When Y3Co9Ni4B2 [P6/mmm] is calculated with DFT-PBE, the atomic volume is 12.8 A^3/atom.
We ran PET-OMat-S (machine-learned potential) on LiMgPdCd [F-43m] and found that its lowest ω<sub>opt</sub>(Γ) (< 0 if imaginary) is 123.2 cm⁻¹.
We ran LAK on calcium dicarbide-I and found that its calculated E<sub>g</sub> (direct) is 2.889 eV.
When AgCl [P63mc] is calculated with DFT-PBE, the lowest ω<sub>opt</sub>(Γ) (< 0 if imaginary) is 20.61 cm⁻¹.
When PdCoNi2 [F-43m] is calculated with DFT-PBEsol (remark: doubtful: the cell is unstable against strain in DFT), the C11 is 172.6 GPa, the C12 is 229.7 GPa and the C44 is 115.7 GPa.
We ran DFT-PBEsol on cubic Al<sub>2</sub>LiPt [Fm-3m, No. 225] and found that its ρ is 7.728 g/cm3, its average nearest-neighbor distance is 2.614 Å, its a-axis lattice constant is 6.037 Å and its average distance from the Pt site to its 8 nearest neighbors is 2.614 Å. When it is measured, a = 5.991 Å (diffraction).
We ran r2SCAN+rVV10 on rhombohedral CdS<sub>2</sub>Sn [R3m, No. 160] (-0.75% uniaxial strain along [1-100]) and found that its harmonic mean of the directional hole effective masses is 0.497 m0, its strain energy per atom is 0.208 meV atom⁻¹ and its uniaxial stress (tension positive) is -0.258 GPa.
We ran DFT-PBE on a nanosheet of Sb<sub>4</sub>Se<sub>3</sub>Te<sub>3</sub> and found that its calculated E<sub>g</sub> (direct) is 0.607 eV.
When orthorhombic indium orthotantalate [Cmc2<sub>1</sub>, No. 36] (on the lattice of TlTaO4) is calculated with DFT-PBE, the electron effective mass is 0.45 m0.
When Z phase (CrNNb) (-1.5% biaxial strain in the (001) plane) is calculated with rev-vdW-DF2, the mean density of states in a window of roughly ±0.2 eV centred on E<sub>F</sub> is 0.369 states/eV per atom, the strain energy per atom is 11.82 meV atom⁻¹ and the direction-averaged in-plane stress σ<sub>ip</sub> (positive for tension) is -11.59 GPa.
When MoNbSe4 [P-6m2] (at 8 GPa) is calculated with PBE+D3(BJ), the a-axis lattice constant is 3.258 Å, the cell length c is 11.92 Å, the ρ is 7.651 g/cm3, the average nearest-neighbor distance is 2.525 Å, the shortest Se–neighbor distance in the first coordination shell is 2.506 Å and the first-shell Se bond distance (max.) is 2.544 Å.
When Ba3Al2Si2 [Immm] is calculated with DFT (LDA), the atomic volume is 29.3 A^3/atom. Measurements on it find a volume of 29.86 Å³/atom (diffraction).